First-principles data

Experiment gives ZnO (P63mc) a band gap of 3.37 eV (300 K). When wurtzite ZnO (space group P63mc) is calculated with DFT (LDA), the theoretical lowest direct bandgap is 1.022 eV. When Ga4Se3S (space group Pm) is calculated with PBE+D3(BJ), the hole effective mass (harmonic mean over directions) is 0.256 m0, the G<sub>Hill</sub> is 19.59 GPa, the Hill-averaged Young's modulus is 48.80 GPa and the Poisson's ratio from the Hill-averaged bulk and shear moduli is 0.245. We ran DFT-PBEsol on a sheet of WSe2 and found that its work function φ is 4.40 eV. We ran PBE+D3(BJ) on Sb2S3 (space group R-3m) (-1% biaxial strain in the (0001) plane) (remark: doubtful) and found that its unit cell dimension c is 27.49 Å and its strain component in the direction normal to (0001) is 1.195 %. We ran GFN1-xTB (tight binding) on hexagonal MoNbS<sub>4</sub> (space group P-6m2) (+2% (0001) biaxial strain) (remark: without LO-TO splitting) and found that its highest optical phonon frequency at Γ is 387 cm^-1. We ran PBE+U on orthorhombic MnTlNa<sub>4</sub>O<sub>4</sub> (space group Pmn2<sub>1</sub>) and found that its volume per atom is 15.4 Å³/atom. When Ni (Fm-3m) is measured, the C12 is 151 GPa, the C44 is 123 GPa (single crystal, mean of published measurements) and the ordered moment is 0.6 μB (for Ni, reduced to saturation at 0 K). We ran DFT-r2SCAN on Ni (nickel) and found that its C<sub>12</sub> is 171.6 GPa, its C<sub>44</sub> is 147.4 GPa and its largest atomic spin magnetic moment is 0.821 Bohr magnetons. We ran DFT-PBEsol on monoclinic Nb<sub>2</sub>AlLaO<sub>8</sub> (space group Cm) and found that its theoretical lowest direct bandgap is 3.095 eV. When hexagonal AlInSe<sub>3</sub> (space group P6<sub>3</sub>/mmc) is calculated with DFT-PBEsol, the crystal density is 5.226 g cm⁻³, the mean nearest-neighbour distance is 2.553 Å, the unit-cell parameter a is 4.162 Å, the unit cell dimension c is 16.05 Å and the In-site bond length averaged over the 6 nearest neighbours is 2.795 Å. When rhombohedral WSnLi<sub>2</sub>O<sub>6</sub> (space group R3) is calculated with PET-OMat-S (machine-learned potential), the C<sub>44</sub> is 101.1 GPa, the Poisson's ratio from the Hill-averaged bulk and shear moduli is 0.223, the longitudinal sound speed in the polycrystalline material is 6.258 km s⁻¹, the v<sub>t</sub> (polycrystal) is 3.738 km s⁻¹ and the elastic Debye temperature θ<sub>D</sub> is 556.2 K. In the lab, BN (hexagonal (graphite-like), P63/mmc) shows a formation enthalpy of -254 kJ/mol. When BN (space group Fm-3m) is calculated with PET-OMat-S (machine-learned potential) (remark: doubtful: it includes the strain energy of another functional's geometry), the formation energy from the elements is 0.52 eV per atom. When monoclinic Ga<sub>5</sub>AlP<sub>6</sub> (space group Cm) (-1% (100) biaxial strain) is calculated with DFT-PBE, the maximum first-shell P–neighbour separation r<sub>max</sub> is 2.383 Å and the strain component in the direction normal to (100) is 0.440 %. We ran MACE-MPA-0 (machine-learned potential) on monoclinic CoFeK<sub>2</sub>Se<sub>4</sub> (space group C2) (-1.2% (001) biaxial strain) and found that its strain energy per atom is 0.759 meV atom⁻¹ and its average in-plane stress (σ<sub>xx</sub> + σ<sub>yy</sub>)/2 (tensile > 0) is -0.365 GPa. We ran PET-MAD-S 1.6+D3(BJ) (machine-learned potential) on cubic HgLiP (space group F-43m) (+3% (111) biaxial strain, out-of-plane dimension fixed) and found that its lowest zone-center optical phonon frequency (negative if imaginary) is 119.3 cm^-1. When monoclinic NbTaO<sub>5</sub> (space group C2/m) (uniaxial [010] strain of -1%) is calculated with DFT-PBE, the theoretical E<sub>g</sub> is 2.01 eV. We ran MACE-MPA-0 (machine-learned potential) on tetragonal CdGe<sub>3</sub>Cu<sub>2</sub>O<sub>6</sub> (space group P4mm) (remark: doubtful: it includes the strain energy of another functional's geometry) and found that its formation energy from the elements is -0.87 eV per atom.